compound & space group & case & functional & result & experiment \\
\hline
NbFeSb & F-43m & +4.5% uniaxial strain along [001] & DFT-PBE & theoretical bandgap energy 0.4 eV & unstrained NbFeSb (F-43m): band gap = 0.41 eV (room-temperature FTIR reflectance) \\
boron monophosphide & P-6m2 & - & GFN1-xTB (tight binding) & atomic volume 11 Å3/atom & BP (F-43m): volume = 11.77 Å³/atom (diffraction) \\